First-principles data

Within r2SCAN+rVV10, Ir2SrSi2 (I4/mmm) is found to have a formation energy of -0.95 eV/atom.
Within r2SCAN+rVV10, Ba2CuO2Br (R-3m) is found to have a theoretical energy gap of 2.49 eV.
AlHfAu2 (Fm-3m) was studied in r2SCAN+rVV10, where its net magnetic moment μ equals 0.00 μB per atom.
Within r2SCAN+rVV10, Sn3Li (I4/mmm) is found to have a mass density of 6.22 g cm⁻³, an energy relative to the most stable decomposition products of 98 meV atom⁻¹, an atomization energy per atom of 3.08 eV/atom and a Fermi-level density of states of 0.36 per eV per atom.
Within r²SCAN, a (110)-oriented Mg26CuO27 surface (I4/mmm) (alt. termination) is found to have an E_surf of 1.08 J/m^2.
NiMg26O27 (Fm-3m) was studied in r²SCAN (remark: the magnetic order is undecided), where its net magnetic moment μ equals 0.04 μB per atom.
Within r2SCAN+rVV10, a (001)-oriented Ir2CaGe2 surface (I4/mmm) is found to have an electron work function of 2.35 eV.
BeB2 (Cmcm) was studied in r2SCAN+rVV10, where its net magnetic moment μ equals 0.00 μB per atom.
Ga27As26P (F-43m) was studied in r²SCAN, where its mass density equals 5.24 g cm⁻³, its energy relative to the most stable decomposition products equals 1 meV atom⁻¹ and its atomization energy per atom equals 3.32 eV/atom.
C replacing N in 2H-aluminum nitride was studied in r2SCAN, against HSE06's band edges, where its donor ionization energy equals 4.67 eV, its acceptor ionisation energy (EA − EV) equals 1.89 eV and its deepest defect transition level, from the nearer of the VBM and CBM equals 1.89 eV.
Within G₀W₀@r2SCAN, zircon-type tantalum borate is found to have a min. Eg^dir (G0W0, r2SCAN start) of 5.66 eV and a ΔEg (direct minus fundamental, G0W0 from r²SCAN) of 0.04 eV.
a (10-10)-oriented ReB2-type osmium diboride surface was studied in r2SCAN+rVV10, where its electron work function equals 5.37 eV.
ScGa15N16 (P3m1) was studied in r2SCANh, where its theoretical band gap with SOC equals 3.21 eV, its mass density equals 5.95 g cm⁻³ and its energy relative to the most stable decomposition products equals 37 meV atom⁻¹.
Within r²SCAN, hexagonal gallium nitride is found to have a formation energy of -0.63 eV/atom. When GaN (P63mc) is measured, the formation enthalpy is -130 kJ/mol, or -0.67 eV per atom (a quantity whose measured values have been debated).
Within r2SCAN+rVV10, a (001)-oriented Co2SrGe2 surface (I4/mmm) is found to have an electron work function of 1.78 eV.
Within r²SCAN, LiSc2Os (Fm-3m) is found to have a theoretical energy gap of 0.00 eV.
a (131)-oriented Sn2RhLa surface (Cmcm) was studied in r2SCAN+rVV10, where its E_surf equals 1.11 J/m^2.
Within r²SCAN, In2RhLi (Fm-3m) is found to have a net magnetic moment μ of 0.00 μB per atom.
Cu26Pb (Fm-3m) was studied in r²SCAN, where its shear modulus equals 40 GPa and its modulus of elasticity in tension equals 111 GPa.
a (001)-oriented OsTa2B2 surface (P4/mnc) was studied in r2SCAN+rVV10, where its E_surf equals 4.21 J/m^2.
Within r2SCAN+rVV10, a (112)-oriented In3Zr surface (I4/mmm) is found to have an electron work function of 3.99 eV.
AlSc3O (Pm-3m) was studied in r2SCAN+rVV10, where its mass density equals 3.56 g cm⁻³, its energy relative to the most stable decomposition products equals -43 meV atom⁻¹, its atomization energy per atom equals 5.44 eV/atom and its Fermi-level density of states equals 0.63 per eV per atom.
a (10-14)-oriented AuSr2O2I surface (R-3m) was studied in r2SCAN+rVV10, where its ionization potential (IP) equals 4.63 eV.
a (010)-oriented OsMo2B2 surface (Pnnm) was studied in r2SCAN+rVV10, where its electron work function equals 5.20 eV.
Within r²SCAN, a (110)-oriented CsCl-type OsZr surface is found to have an electron work function of 4.34 eV.
In2RhBa (Cmcm) was studied in r2SCAN+rVV10, where its bulk modulus (K) equals 50 GPa, its shear modulus equals 26 GPa and its modulus of elasticity in tension equals 66 GPa.
Within r²SCAN, ReSc2Li (Fm-3m) is found to have a formation energy of 0.02 eV/atom.
Within r²SCAN, a (100)-oriented GeSi31 surface (I-43m) is found to have an ionization potential (IP) of 4.81 eV.
BaAlSiH (P3m1) was studied in r2SCAN+rVV10, where its mean atomic volume equals 21.0 Å3/atom.
CdZn3Se4 (P-43m) was studied in r²SCAN, where its net magnetic moment μ equals 0.00 μB per atom.
Within r2SCAN+rVV10, ditungsten boride (W2B) (I4/mcm) is found to have a mass density of 17.19 g cm⁻³, an atomization energy per atom of 7.97 eV/atom and a Fermi-level density of states of 0.536 per eV per atom. Experiment gives it a density of 17.09 g/cm³ (tetragonal, theoretical (X-ray) density).
a (10-11)-oriented beta-molybdenum diboride surface (R-3m) was studied in r2SCAN+rVV10, where its E_surf equals 3.18 J/m^2.